crystal; space group; case; theory; remark; result; expt.
ZrW2N3 (zirconium tungsten nitride); R32; -; PET-MAD-S 1.6 (machine-learned potential); -; bulk modulus K 302 GPa; -
CrB-type ScSi; Cmcm; -3% uniaxial strain along [010], other dimensions held; DFT-PBEsol; -; lowest q = 0 optical phonon frequency ν_opt (minus sign if imaginary) 198.8 1/cm; -
MgAuGaSe3 (magnesium gold gallium selenide); Cm; -; hybrid DFT (HSE06); -; theoretical E_g 0.64 eV; -
Ag2Li2ZrO4 (silver lithium zirconium oxide); C2/m; -; hybrid DFT (HSE06); -; theoretical E_g 2.34 eV; -
WSSe; R3m; -; r2SCAN+rVV10; -; theoretical E_g 1.10 eV; WSSe (R3m): optical gap 1.77 eV (film, 1 layer, 295 K, micro-photoluminescence peak)
Ba2OTe; P4/nmm; -; MS-B86bl; -; mean atomic volume 33.1 Å³/atom; volume 31.49 Å³/atom (200 K, diffraction)
intermetallic Zr4Ta4HgAu3; I4mm; -; MACE-MPA-0 (machine-learned potential); -; mean atomic volume 19.7 Å³/atom; -
PbGe9 (lead germanide); Cm; -; DFT-PBEsol; -; lowest q = 0 optical phonon frequency ν_opt (minus sign if imaginary) 35.37 1/cm; -
Hf3PbO8 (hafnium lead oxide); Immm; -1% biaxial strain in the (001) plane; DFT (r2SCAN); -; "lattice parameter a 6.465 Å; b 6.805 Å; lattice constant c 6.942 Å; D_calc 9.469 g/cm³; mean nearest-neighbor separation 2.083 Å; shortest Hf nearest-neighbour distance 2.074 Å"; -
Mn2CrSn; F-43m; -; PBEsol+DMFT; -; "maximum long-time d-shell magnetic moment in the paramagnetic phase 3.951 μB; maximum equal-time d-shell moment 4.102 μB"; -
ScRh2PtB (scandium rhodium platinum boride); P4/mmm; -; DFT-PBEsol; -; mean atomic volume 13.8 Å³/atom; -
intermetallic LaAg3In2; Cmmm; -; HISS+SOC; -; DOS near E_F (about ±0.2 eV) 0.374 states/eV per atom; -
NaMgLa2; Pmm2; -; DFT-PBEsol; -; "Poisson's ratio (Hill) 0.274; speed of sound (longitudinal, polycrystalline) 2.848 km s⁻¹; isotropic aggregate V_S 1.588 km s⁻¹; θ_D from elastic constants 167.7 K"; -
Mg2SiGeAs4; I-4; -; vdW-DF3-opt2; -; mean atomic volume 24.5 Å³/atom; -
intermetallic NbLiCu4; F-43m; on the lattice of NbPdCu4; r2SCAN+SOC; -; DOS near E_F (about ±0.2 eV) 0.640 states/eV per atom; -
Ru3Si; Fm-3m; -; DFT (r2SCAN); -; mean atomic volume 13.5 Å³/atom; -
intermetallic TaMo5Pt2; P-4m2; -; PET-OMat-S (machine-learned potential); without LO-TO splitting; top zone-centre optical mode 268 1/cm; -
Zr2CO; R3m; -; DFT (LDA); -; mean atomic volume 12.3 Å³/atom; -
Nb3TiC2Ge2; P3m1; -; HSE03; -; mean atomic volume 13.9 Å³/atom; -
LaAgCdP2 (lanthanum silver cadmium phosphide); P3m1; -; PET-OMat-S (machine-learned potential); -; bulk modulus K 71 GPa; -
LaCoNiAs2 (lanthanum cobalt nickel arsenide); I-4m2; -1% uniaxial strain along [001]; rMS-RPBEl; doubtful: it relaxed to a cell whose proportions differ from the given one's by over 8%; net magnetization 0.34 μB per atom; -
intermetallic BaInAl; I4/mmm; -; PET-OMAD-S (machine-learned potential); -; mean atomic volume 30.6 Å³/atom; -
InAl4Sb5; Cm; on the lattice of GaAl4Sb5; DFT (r2SCAN); -; ε_s 12.0; -
MgBe2N2; P-3m1; -; DFT-PBEsol; -; "c33 421.0 GPa; c44 162.4 GPa; Poisson's ratio (Hill) 0.153; speed of sound (longitudinal, polycrystalline) 11.75 km s⁻¹; isotropic aggregate V_S 7.520 km s⁻¹; θ_D from elastic constants 1252 K"; -
NiSi2 (nickel silicide); Fm-3m; +3% uniaxial strain along [110]; r2SCAN+rVV10; -; mean atomic volume 13.1 Å³/atom; unstrained NiSi2 (Fm-3m): volume 13.17 Å³/atom (diffraction)
Gd2O2S; P-3m1; on the lattice of Er2O2S; DFT (r2SCAN); -; largest single-site spin moment (m_max) 6.834 μB; unstrained Gd2O2S (P-3m1): ordered moment 6.78 μB (powder, for Gd, 1.8 K, magnetisation plateau above 12 T)
VSe (vanadium selenide); P6_3/mmc; -2.4% biaxial strain in the (0001) plane, other dimensions held; DFT-PBEsol; not the ground state; "DOS near E_F (about ±0.2 eV) 1.139 states/eV per atom; average v_F 2.265 10⁵ m/s; near-E_F spin polarization 37.63 %; largest single-site spin moment (m_max) 1.524 μB; strain energy 9.072 meV atom⁻¹; average of the two in-plane principal stresses (tension taken as positive) -3.670 GPa"; -
Pt2AgB (platinum silver boride); Cmmm; -; r2SCAN+SOC; -; DOS near E_F (about ±0.4 eV) 0.340 states/eV per atom; -
intermetallic CaMgLa2; Fm-3m; -; DFT-PBEsol; -; mean atomic volume 33.0 Å³/atom; -
ZrNbSi2As2; P4mm; -; r2SCAN+SOC; -; mean atomic volume 17.1 Å³/atom; -
intermetallic AlSc2In; Pmmm; -; HSE12s; -; mean atomic volume 21.0 Å³/atom; -
RbNaZn2As2 (rubidium sodium zinc arsenide); P-3m1; -; PET-OMat-S (machine-learned potential); -; mean atomic volume 26.1 Å³/atom; -